VWRhPt (space group Pmmm) (+3% shear strain between [100] and [001]) was studied in HSE06, where its computed bandgap equals 0.00 eV. BaPtAs2O8 (space group C2/m) was studied in r²SCAN+D3(BJ)-ATM, where its computed bandgap equals 1.96 eV. N3Cl (space group Cmc21) was studied in vdW-DF3-opt2, where its computed bandgap equals 1.94 eV. ZrGeO4 (space group Cmmm) was studied in DD-PBE0, where its computed bandgap equals 3.34 eV. Within HSE06, Na2CaSnCl6 (space group R3) is found to have a computed bandgap of 4.70 eV. Within HSEsol, Al3PAs2 (space group I-4m2) (at 1 GPa) is found to have a computed bandgap of 2.01 eV. Within r2SCAN, TiPdSi2 (space group Pmn2_1) is found to have a computed bandgap of 0.00 eV. Within HSE06, FeAu (space group P4/nmm) is found to have a computed bandgap of 0.00 eV. Within r²SCAN+rVV10+SOC, Mg3Sc4Hf (space group P4/mmm) is found to have a computed bandgap of 0.00 eV. Within r²SCANh, CdHg3Te4 (space group I-42m) is found to have a computed bandgap of 0.31 eV. Within PBEsol+D3(BJ), BaLaAuO4 (space group I4mm) (at the lattice parameters of BaLaCuO4) is found to have a computed bandgap of 0.00 eV. ScCu2Ga4 (space group R-3m) was studied in HSE06, where its computed bandgap equals 0.00 eV. AlB2N3 (space group Cmc2_1) (+1% isotropic strain within the (001) plane) was studied in HSE06, where its computed bandgap equals 5.71 eV. LuAuO2 (space group R-3m) was studied in DD-RSH-CAM, where its computed bandgap equals 4.27 eV. Within HSE12s, LuZrTi2P2 (space group I4mm) is found to have a computed bandgap of 0.00 eV. Within PBEsol, Al5C3N (space group P6_3mc) is found to have a computed bandgap of 0.74 eV. When Al5C3N (alloy, P63/mmc) is measured, the band gap is 2.2 eV. Hf2PtS5Se (space group P3m1) (-1% [1-100] uniaxial strain) was studied in DD-RSH-CAM, where its computed bandgap equals 1.13 eV. Within HSEsol, Sr2SeTe (space group P4/nmm) is found to have a computed bandgap of 2.42 eV. Within PBEsol, Nb4B2SnTe (space group P-6m2) is found to have a computed bandgap of 0.00 eV. Within r²SCAN0, Al4SnO8 (space group C2/m) is found to have a computed bandgap of 6.68 eV. Within r2SCAN, MgSO4 (space group I-4) (+1% [001] uniaxial strain) is found to have a computed bandgap of 6.39 eV. Nb2RuAg (space group P4/mmm) was studied in LDA, where its computed bandgap equals 0.00 eV. HgCdTe2 (space group Pmc2_1) was studied in B3LYP, where its computed bandgap equals 0.94 eV. CdIr2Sn2 (space group P-3m1) (+2% isotropic strain within the (0001) plane) was studied in HISS, where its computed bandgap equals 0.00 eV.